Calculations on a free-standing 2D crystal of HfSn3Se6S2 with DFT-PBE yield an electron affinity χ of 5.74 eV.

Calculations on the (100) surface of LaSi2TaO8 (I-4m2) (3.5 Å film) with DFT-PBE yield an electron affinity χ of 4.92 eV.

Calculations on the (110) face of KNaH2 (P4/mmm) (12.8 Å film) with DFT (LDA) yield an electron affinity χ of 1.49 eV.

Calculations on a free-standing 2D crystal of WS2 (P6_3/mmc) (3 layers) with DFT (r2SCAN) yield an electron affinity χ of 4.05 eV. As measured, WS2 (R3m) has an electron affinity of 3.62 eV (film, 1 layer, inverse photoemission with UPS).